First-principles data

Task: estimate the SCAN result for Mo$_{2}$FeB$_{2}$ [P4/mbm, tetragonal] (uniaxial [100] strain of +2%, laterally clamped).
Answer: DOS near E$_{F}$ (about ±0.2 eV) 0.464 states/eV per atom, spin polarization near E$_{F}$ 5.97 % and maximum local spin moment 2.127 μB

Task: estimate the HSE06@PBE result for Mo$_{4}$S$_{7}$Se [Pm, monoclinic].
Answer: computed energy band gap 1.22 eV

Q: What does DFT-PBE give for Ba2TiSnO6 [P4/mmm] (-2.4% biaxial strain in the (100) plane, other dimensions held)?
A: The mean nearest-neighbor separation is 2.145 Å, the d$_{min}$(Ti–first shell) is 1.921 Å and the maximum first-shell bond length around titanium is 2.053 Å.

Task: estimate the DFT-PBEsol result for FeCoNi [Amm2, orthorhombic] (-3% biaxial strain parallel to (001)).
Answer: V/N 10.3 Å³/atom

Task: estimate the DFT-PBEsol result for AgIrCo$_{2}$ [P4/mmm, tetragonal].
Answer: formation energy per atom 0.39 eV/atom

Task: estimate the PET-OMAD-S (machine-learned potential) result for orthorhombic CsPbBr$_{3}$ (+2.4% biaxial strain parallel to (001)).
Answer: strain energy per atom 3.079 meV atom⁻¹ and mean in-plane stress σ$_{∥}$ (positive = tensile) 0.540 GPa

Q: What does PBE+U give for Mg$_{7}$ZnSe$_{8}$ [Cmmm, orthorhombic] (remark: doubtful)?
A: The hole effective mass m$_{h}$* harmonically averaged over directions is 0.642 mₑ.

Q: What does PET-OMAD-S (machine-learned potential) give for Cd2SSe [Cm]?
A: The V/N is 26.4 Å³/atom.

Task: estimate the DFT-PBE result for Rh [Fm$\bar{3}$m, cubic] (under 6 GPa pressure).
Answer: DOS near E$_{F}$ (about ±0.2 eV) 1.239 states/eV per atom and mean Fermi velocity ⟨v$_{F}$⟩ 6.349 10⁵ m/s

Q: What does DFT-PBE give for MgCu2-type ScNi$_{2}$ (remark: without LO-TO splitting)?
A: The maximum zone-center phonon frequency (no LO-TO splitting) is 320 cm-1.

Task: estimate the DFT-PBE result for TiNb$_{3}$Ru$_{4}$ [Cmmm, orthorhombic] (uniaxial strain ε = +1% along [100]).
Answer: unit cell dimension a 6.746 Å, lattice parameter b 12.10 Å, cell length c 3.060 Å, D$_{calc}$ 9.719 g/cm³, mean nearest-neighbor separation 2.685 Å and d$_{min}$(Nb–first shell) 2.750 Å

Q: What does HSEsol give for Mg$_{3}$Ti$_{2}$O$_{7}$ [Cmc2$_{1}$, orthorhombic]?
A: The computed energy band gap is 4.42 eV.

Q: What does r2SCAN+rVV10 give for MnFeAl$_{2}$Sn$_{2}$ [P$\bar{4}$m2, tetragonal]?
A: The DOS near E$_{F}$ (about ±0.2 eV) is 0.469 states/eV per atom, the spin polarization near E$_{F}$ is -29.16 % and the maximum local spin moment is 3.016 μB.

Task: estimate the LDA (VWN) result for ZnPbO$_{2}$ [P4mm, tetragonal] (under 3 GPa pressure).
Answer: computed minimum vertical band gap 1.399 eV

Task: estimate the DFT-PBE result for Ni$_{4}$SiHf$_{3}$ [Pm, monoclinic].
Answer: DOS near E$_{F}$ (about ±0.2 eV) 0.585 states/eV per atom

Q: What does DFT (r2SCAN) give for Sr$_{2}$ZrTiO$_{6}$ [Fm$\bar{3}$m, cubic] (uniaxial strain ε = -2% along [001])?
A: The D$_{calc}$ is 5.269 g/cm³, the mean nearest-neighbor separation is 2.130 Å, the d$_{min}$(Ti–first shell) is 1.912 Å, the maximum first-shell bond length around titanium is 1.967 Å and the mean lateral strain ε$_{lat}$ is 0.438 %.

Task: estimate the DFT-PBE result for LiC [Immm] (-2% biaxial strain in the (001) plane).
Answer: V/N 11.4 Å³/atom
In experiments on unstrained LiC (Immm), the volume is 11.99 Å³/atom (diffraction).

Task: estimate the PET-OMat-S+D3(BJ) (machine-learned potential) result for CsLiH$_{4}$SO$_{5}$ [Cm, monoclinic] (+3% biaxial strain parallel to (001)).
Answer: strain energy per atom 3.127 meV atom⁻¹ and mean in-plane stress σ$_{∥}$ (positive = tensile) 1.294 GPa

Task: estimate the MACE-MPA-0 (machine-learned potential) result for YAgTe$_{2}$ [P$\bar{4}$2$_{1}$m, tetragonal] (uniaxial strain ε = +2% along [110]).
Answer: strain energy per atom 2.160 meV atom⁻¹ and uniaxial stress (tension positive) 1.134 GPa

Task: estimate the DFT-PBEsol result for MgHgW$_{2}$O$_{8}$ [P2, monoclinic].
Answer: computed minimum vertical band gap 2.536 eV

Task: estimate the revPBE+D3(BJ) result for MgCdSn$_{2}$O$_{6}$ [R3, rhombohedral] (under 9 GPa pressure).
Answer: computed energy band gap 1.86 eV

Q: What does DFT-PBE give for YSi$_{2}$NbO$_{8}$ [I$\bar{4}$m2, tetragonal]?
A: The V/N is 11.3 Å³/atom.

Task: estimate the rSCAN result for ReNiAs [F-43m] (on the lattice of ReNiSb).
Answer: DOS near E$_{F}$ (about ±0.2 eV) 0.580 states/eV per atom, mean Fermi velocity ⟨v$_{F}$⟩ 4.614 10⁵ m/s, spin polarization near E$_{F}$ -9.04 % and maximum local spin moment 2.397 μB

Q: What does DFT (r2SCAN) give for WS$_{3}$ [Pm$\bar{3}$m, cubic]?
A: The unit cell dimension a is 4.666 Å, the D$_{calc}$ is 4.577 g/cm³, the mean nearest-neighbor separation is 2.333 Å, the d$_{min}$(W–first shell) is 2.333 Å and the maximum first-shell bond length around tungsten is 2.333 Å.